First-principles data

MnS2 in P-3m1; LDA (remark: doubtful); volume per atom: 14.9 Å³ per atom; vs measured: MnS2 (Pa-3): volume = 18.76 Å³/atom (diffraction)
Ge5 S1 Se3 Te1 in R3m, no. 160, +0.5% (0001) biaxial strain; HSEsol; volume per atom: 22.6 Å³ per atom
ScPtCd in I4mm; TM; volume per atom: 18.2 Å³ per atom
Nb1 Pd1 Ru1 in P63/mmc, no. 194; r²SCAN; volume per atom: 15.4 Å³ per atom
Ca2CoO3 in Immm; BEEF-vdW; volume per atom: 12.7 Å³ per atom; vs measured: Ca2CoO3 (Cm): volume = 19.71 Å³/atom (diffraction)
Pt4 Rh3 Ru1 in P4/mmm, no. 123; revTPSS; volume per atom: 14.6 Å³ per atom
cubic perovskite BaMoO3 in Pm-3m, +1% uniaxial strain along [001]; WC; volume per atom: 13.0 Å³ per atom
Ga1 Sc2 Zr1 in P4/mmm, no. 123; HSE06; volume per atom: 21.4 Å³ per atom
Sb1 Te2 in C2/m, no. 12; BEEF-vdW; volume per atom: 36.8 Å³ per atom
ordered Ge0.125Si0.875 in Pmm2, no. 25, +1% axial strain in the [001] direction; GFN1-xTB (tight binding); volume per atom: 22.4 Å³ per atom
V1 W3 in P4/mmm, no. 123; MS2; volume per atom: 14.9 Å³ per atom
Hf1 Mo1 N4 Ti2 in P3m1, no. 156; r²SCAN; volume per atom: 10.1 Å³ per atom
Ba1 Br3 Cs1 in I4/mcm, no. 140; LDA; volume per atom: 41.2 Å³ per atom
Cu1 S1 Se1 Y1 in Cmm2, no. 35; MACE-MPA-0 (machine-learned potential); volume per atom: 22.1 Å³ per atom
Sr3SSe2 in Immm; LDA; volume per atom: 27.9 Å³ per atom
O6 S1 Sn1 Sr1 in P312, no. 149; GGA-PBEsol; volume per atom: 12.8 Å³ per atom